DFT results

Measurements on Mg2C3 (Pnnm) find a = 5.279 Å (powder X-ray diffraction, on the paper's own axes).
Task: estimate the HSE06 result for magnesium sesquicarbide (No. 58).
Answer: unit-cell edge length a 5.266 angstrom, unit-cell edge length b 6.395 angstrom and lattice parameter c 3.717 angstrom